Within rVV10, rhombohedral Sc3BiS2Te4 (R3m) is found to have a formation enthalpy of -1.1 eV per atom.
Within HISS, tetragonal ordered In0.6Al0.4P (I-4m2) (+1% (001) biaxial strain) is found to have a theoretical direct gap Eg,dir of 2.364 eV. Experimentally, In0.6Al0.4P (alloy, P63mc) has a band gap of 2.23 eV (nanostructure, 300 K, photoluminescence).
orthorhombic AgCNS (Pnnm) (-2% (001) biaxial strain) was studied in DFT (r2SCAN), where its lattice parameter a equals 6.805 Å, its unit-cell edge length b equals 11.03 Å, its cell length c equals 4.281 Å, its mass density equals 3.430 g/cc, its average nearest-neighbor distance equals 1.544 Å and its distance from silver to the closest atom in its first coordination shell equals 2.192 Å. Experiment gives AgCNS (Pnnm) a = 7.043, b = 11.219, c = 4.083 Å (diffraction, on the paper's own axes). Experiment gives unstrained AgCNS (C2/c) a density of 3.746 g/cm³.
GaO (Immm) was studied in r2SCAN+D3(BJ)-ATM, where its static k value equals 15.
cubic ZnLi2Si (F-43m) was studied in GW (G0W0 from HSE06), where its theoretical direct gap Eg,dir equals 1.774 eV.
Within hybrid DFT (HSE06), trigonal IrLiRb2I6 (P-3m1) (external pressure of 4 GPa) is found to have a theoretical direct gap Eg,dir of 2.317 eV.
tetragonal CoHfGe2 (P4/nmm) (+4.5% (110) biaxial strain) was studied in hybrid DFT (HSE06), where its elastic strain energy equals 56.41 meV per atom and its average in-plane normal stress (+ tensile, − compressive) equals 11.81 GPa.
tetragonal ordered TiPtNiIn0.5Al0.5 (P-4m2) was studied in DFT-PBEsol, where its lowest zone-center optical phonon frequency (negative if imaginary) equals 63.43 cm^-1.